zircon-type scandium phosphate [I4$_1$/amd] (biaxial ε$_∥$ = -0.5%, (001) plane) was studied in rSCAN, where its hole mass (harmonic mean over directions) equals 2.335 m_e.
monoclinic Ge$_2$Si$_3$O$_{10}$ [C2] (biaxial ε$_∥$ = +1%, (001) plane) was studied in PBE, where its lattice constant a equals 10.67 Å, its lattice constant b equals 10.37 Å, its lattice constant c equals 7.968 Å, its density equals 1.922 g/cm³, its mean distance to the nearest neighbour equals 1.658 Å and its shortest distance from Si to its first shell of neighbours equals 1.623 Å.
zeta-Fe2N-type ditungsten carbide (under uniaxial strain of -0.8% in the [001] direction) was studied in PET-OMat-S (machine-learned potential), where its energy relative to the unstrained cell equals 0.800 meV/atom and its uniaxial stress, positive in tension equals -2.632 GPa.
La3Sn [Pm-3m] was studied in PBE+D3(BJ), where its density of states within about 0.2 eV of the Fermi level equals 1.312 states/eV per atom, its shear modulus (Hill average) equals 27.14 GPa, its Young's modulus (Hill average) equals 68.35 GPa, its elastic constant C11 equals 72.43 GPa, its elastic constant C12 equals 34.67 GPa and its elastic constant C44 equals 34.62 GPa.
Within PBE+D3(BJ), tetragonal PbSnO$_2$ [P4mm] (under uniaxial strain of +1% in the [001] direction) is found to have a computed band gap of 0.62 eV.
Within r2SCAN, Ga2AlAs3 [P3m1] (+1.6% biaxial strain in the (0001) plane) is found to have an energy relative to the unstrained cell of 6.169 meV/atom and a mean in-plane stress, positive in tension of 2.574 GPa.
alpha-cobalt [P6$_3$/mmc] (biaxial ε$_∥$ = +1%, (0001) plane) was studied in MEAM (force field), where its energy relative to the unstrained cell equals 2.488 meV/atom and its mean in-plane stress, positive in tension equals 3.534 GPa.
Within r2SCAN, monoclinic MoV$_3$O$_8$ [C2/m] (biaxial ε$_∥$ = +0.75%, (001) plane) is found to have a volume of 10.3 Å³/atom.
Within PBE+U, cubic STO [Pm-3m] is found to have a mean electron mass of 0.59 m_e. In the lab, it shows an electron mass of 1.5 mₑ (a cyclotron mass, at a low temperature, by quantum oscillations, on electron-doped single crystals).
MgMn5S3Se3 [P3m1] (+3% biaxial strain in the (10-10) plane) was studied in MACE-MPA-0 (machine-learned potential), where its volume equals 25.4 Å³/atom.
NaLaTi2O6 [P4/mmm] was studied in PBE, where its computed band gap equals 1.93 eV.
LaYO3 [P3m1] (+1.5% uniaxial strain along [0001]) was studied in PET-OMAD-S+D3(BJ) (machine-learned potential), where its lowest optical phonon at the zone centre (negative if imaginary) equals 137.3 cm⁻¹.
A two-dimensional crystal of germanium phosphide (+2.25% in-plane biaxial strain) was studied in PBEsol, where its ionization energy equals 5.72 eV.
TaNbC2 [P-6m2] was studied in PBE, where its density of states within about 0.2 eV of the Fermi level equals 0.461 states/eV per atom.
Within PBE, TmAu [Pm-3m] is found to have a largest spin moment on one atom of 1.345 μB.
Mo3WSe8 [Pmm2] (+0.75% biaxial strain in the (010) plane) was studied in GFN1-xTB (tight binding), where its mean electron mass equals 1.05 m_e.
Within LDA, CdZn3S4 [P3m1] is found to have a computed smallest direct gap of 1.753 eV. In the lab, Cd0.25Zn0.75S (alloy, P63mc) shows a band gap of 3.2 eV (film, optical absorption).
trigonal sulfur [P3$_2$21] (P = 4.5 GPa) was studied in PBE+D3(BJ), where its hole mass (harmonic mean over directions) equals 0.435 m_e.
Within MACE-MPA-0 (machine-learned potential), La6CdInC2 [P4/mmm] is found to have a volume of 27.8 Å³/atom.
Within optB88-vdW, TaWS2Te2 [Cm] (+3% uniaxial strain along [010]) is found to have a density of states within about 0.2 eV of the Fermi level of 0.604 states/eV per atom.
Within PBE, orthorhombic platinum silicide is found to have a volume of 15.4 Å³/atom. Measurements on PtSi (Pnma) find a volume of 14.79 Å³/atom (diffraction).
Within PBE, monoclinic W$_3$Nb [P2/m] is found to have a volume of 16.5 Å³/atom.
Nb2CSi [Pmmn] was studied in r2SCAN, where its density equals 6.582 g/cm³, its mean distance to the nearest neighbour equals 2.247 Å, its lattice constant a equals 3.139 Å, its lattice constant b equals 4.801 Å, its lattice constant c equals 7.562 Å and its mean distance from the Nb site to its first shell of neighbours equals 2.372 Å.
orthorhombic GdCuGa$_2$ [Cmmm] was studied in PET-OMat-S (machine-learned potential) (remark: without LO-TO splitting), where its top optical phonon equals 246 cm-1.
trigonal InGa$_3$S$_4$ [P3m1] was studied in PET-OMat-S+D3(BJ) (machine-learned potential), where its elastic constant C44 equals 10.80 GPa and its Poisson's ratio (Hill average) equals 0.240.
orthorhombic GaAl$_3$N$_4$ [Pmc2$_1$] (Pmc21 site ordering, fraction of unlike pairs = 42%) was studied in WC, where its computed band gap equals 3.37 eV. In experiments on Al0.75Ga0.25N (alloy, wurtzite, P63mc), the band gap is 5.25 eV (film, 300 K, deep-UV photoluminescence).
Within HSE06@PBE, tetragonal BaHfO$_2$S [P4/mmm] (in the PbHfO$_2$S lattice) is found to have a computed smallest direct gap of 3.792 eV.
Within PBE, Ge3Si [C2/m] (+3% uniaxial strain along [001]) is found to have an energy relative to the unstrained cell of 7.607 meV/atom and a uniaxial stress, positive in tension of 3.490 GPa.
Within r2SCAN, zinc-blende aluminum phosphide [F-43m] is found to have a volume of 20.6 Å³/atom.
Within PBEsol, orthorhombic Cr$_2$SeTe [Pmn2$_1$] (+2.4% uniaxial deformation along [100], cell otherwise fixed) is found to have a net moment of 0.00 μB/atom.
Within PBEsol, tetragonal Mg$_2$SnSiN$_4$ [I-4] (biaxial ε$_∥$ = -1.5%, (100) plane) is found to have a volume of 12.0 Å³/atom.
Within WC, Zr2Al [I4/mcm] is found to have a computed band gap of 0.00 eV. As measured, Zr2Al (phase not stated) has a band gap of 0 eV (metallic, no gap).